Calculated properties

Q: What does PBE give for Al1 Bi1 O6 Sc2 [R3] (on the lattice of BiFe2AlO6)?
A: The calculated lowest direct bandgap is 2.542 eV.

Task: estimate the B3LYP result for ordered In0.75Ga0.25As [P-43m].
Answer: calculated lowest direct bandgap 0.646 eV
Experiment gives In0.75Ga0.25As (alloy, F-43m) a band gap of 0.57 eV (12 K, band-to-band photoluminescence peak).

Task: estimate the GLLB-SC result for Ca1 P2 Zn2 [P-3m1] (+1.5% biaxial strain in the (11-20) plane, other dimensions held).
Answer: calculated lowest direct bandgap 1.577 eV

Task: estimate the WC result for Al1 In1 O3 [R3c].
Answer: calculated lowest direct bandgap 2.400 eV

Task: estimate the revTPSS result for F2 H2 Na1 Sc1 [R3m].
Answer: calculated lowest direct bandgap 3.781 eV

Task: estimate the PBE result for Cd1 O3 Zn2 [Cm] (+0.75% uniaxial strain along [100]).
Answer: calculated lowest direct bandgap 0.250 eV

Q: What does PBE give for Ba2 O6 Sn1 Ti1 [P4/mmm] (on the lattice of Pb2SnTiO6)?
A: The calculated lowest direct bandgap is 2.188 eV.

Task: estimate the GW (G0W0@PBE) result for 4H-elemental silicon.
Answer: calculated lowest direct bandgap 1.864 eV
When Si (phase not stated) is measured, the smallest direct gap is 3.4 eV (4.2 K, at the Γ point).

Q: What does HSE06 give for ordered Mg0.5Hg0.5In2S4 [F-43m]?
A: The calculated lowest direct bandgap is 2.079 eV.

Task: estimate the revPBE result for ordered Zr0.25Ti0.75O2 [P-4m2] (-3.6% biaxial strain in the (110) plane, other dimensions held).
Answer: calculated lowest direct bandgap 2.312 eV

Task: estimate the GW (G0W0@PBE) result for Ge2 Sb1 Sc1 Te5 [P3m1].
Answer: calculated lowest direct bandgap 0.582 eV

Task: estimate the rev-vdW-DF2 result for ordered W0.5Mo0.5SSe [Pm] (+2% biaxial strain in the (001) plane).
Answer: calculated lowest direct bandgap 1.004 eV
Measurements on W0.5Mo0.5SSe (alloy, P63/mmc) find an optical gap of 1.74 eV (nanostructure, UV-Vis absorbance).

Task: estimate the PBE0 result for Ti2Pt2GeSi [R3m].
Answer: calculated lowest direct bandgap 2.734 eV

Task: estimate the PBEsol result for Ag1 F3 Li2 [Immm] (at 4.5 GPa).
Answer: calculated lowest direct bandgap 2.459 eV

Q: What does PBEsol give for Al1 Ga4 In2 Sc1 Se12 [P1]?
A: The calculated lowest direct bandgap is 0.842 eV.

Q: What does HSE06@PBE give for perovskite magnesium metagermanate?
A: The calculated lowest direct bandgap is 4.686 eV.
Experiment gives MgGeO3 (Pbca) an optical gap of 5.68 eV (polycrystal, 295 K, diffuse reflectance).